Ga4N3P (space group Pm)
functional: DFT-HSE06
computed Eg (direct): 0.484 eV

CsCu3S2 (space group C2/m, monoclinic), same cell size and shape as TlCu3S2
functional: r²SCAN0
computed Eg (direct): 2.878 eV

TiPt2S3Se3 (space group P3m1)
functional: HISS
computed Eg (direct): 1.235 eV

CsTlIn2Br4 (space group P2/m), on the lattice of CsTlIn2I4
functional: DFT-HSE06
computed Eg (direct): 3.387 eV

YClBr2 (space group C2/m), +1.5% biaxial strain in the (001) plane
functional: TASK
computed Eg (direct): 5.632 eV

AlSiP (space group P3m1, trigonal), under uniaxial strain of -4.5% in the [0001] direction, other dimensions fixed
functional: GLLB-SC
computed Eg (direct): 2.321 eV

LuInS2 (space group R3m), on the lattice of LuInSe2
functional: r²SCAN0
computed Eg (direct): 3.670 eV

CaZn7O8 (space group P3m1, trigonal), +1.5% equibiaxial strain in (10-10)
functional: DFT-HSE06
computed Eg (direct): 2.729 eV

kesterite MgCu2SnSe4, shear strain of +3% between the [110] and [001] directions
functional: DFT-HSE06
computed Eg (direct): 0.920 eV

Cu2Ga2Se3Te (space group C2), +3.6% shear strain between [100] and [010]
functional: DD-r²SCANH+SOC
computed Eg (direct): 1.095 eV

weberite-type Y3TaO7 (space group C222_1, orthorhombic)
functional: DFT-HSE06
computed Eg (direct): 5.484 eV

Li3As (space group Pm-3n)
functional: optB88-vdW
computed Eg (direct): 1.122 eV

MgZnS2 (space group P3m1), at 2 GPa
functional: PBEsol+D3(BJ)
computed Eg (direct): 2.596 eV

sulvanite Cu3NbS4 (space group P-43m)
functional: DFT-PBEsol
computed Eg (direct): 2.090 eV

KScSe2 (space group P-3m1, trigonal)
functional: r²SCAN+D3(BJ)
computed Eg (direct): 2.160 eV

MgGa2SeS2Te (space group P1, triclinic)
functional: DFT-HSE06
computed Eg (direct): 2.866 eV

delafossite LaCuO2, +1.2% equibiaxial strain in (0001)
functional: DD-r²SCANH
computed Eg (direct): 4.771 eV

ZnBeSi2As4 (space group I-4, tetragonal)
functional: DFT-PBEsol
computed Eg (direct): 1.036 eV

HfPtS2Se2 (space group P3m1)
functional: HSE06+D3(BJ)
computed Eg (direct): 1.877 eV

Ga2Te5 (space group I4/m, tetragonal), uniaxial strain ∥ [001]: -2.4%
functional: r²SCAN+D4
computed Eg (direct): 1.405 eV
expt.: Ga2Te5 (I4/m): smallest direct gap = 1.36 eV (film, optical absorption corrected for scattering)

BeCd3Se4 (space group I-42m)
functional: evGW@r²SCAN
computed Eg (direct): 2.292 eV

CuAlS2 (space group P3m1, trigonal)
functional: HSE12
computed Eg (direct): 3.201 eV
expt.: CuAlS2 (chalcopyrite, I-42d): band gap = 3.49 eV

ordered BeSe0.5Te0.5 (space group I-42d, tetragonal), +1.5% equibiaxial strain in (100)
functional: DFT-PBEsol
computed Eg (direct): 2.117 eV

KRb3Pt2H4 (space group P-4m2, tetragonal), uniaxial strain ∥ [100]: -0.8%
functional: ωB97X
computed Eg (direct): 6.853 eV

MgCdZn4S6 (space group Pmm2)
functional: DFT-HSE06
computed Eg (direct): 3.112 eV

LiYRhSb (space group F-43m, cubic)
functional: vdW-DF
computed Eg (direct): 0.915 eV

ordered WS1.5Te0.5 (space group P3m1, trigonal), uniaxial strain ∥ [11-20]: +2%
functional: rVV10
computed Eg (direct): 0.768 eV

SnCdSe2 (space group P6_3mc, hexagonal)
functional: r²SCAN+rVV10
computed Eg (direct): 0.620 eV

Cd3SnTe4 (space group I-42m, tetragonal), same cell size and shape as Zn3SnTe4
functional: mBEEF
computed Eg (direct): 1.437 eV

POFCl2 (space group P21/c)
functional: HSE06+D3(BJ)
computed Eg (direct): 7.089 eV

ZrIrSb (space group F-43m, cubic), -2.4% equibiaxial strain in (001)
functional: DFT-r2SCAN
computed Eg (direct): 2.136 eV
expt.: unstrained ZrIrSb (F-43m): smallest direct gap = 1.9 eV (powder, diffuse reflectance)

Ga3AlN2P2 (space group Cm), +0.75% uniaxial strain along [010]
functional: AM05
computed Eg (direct): 0.275 eV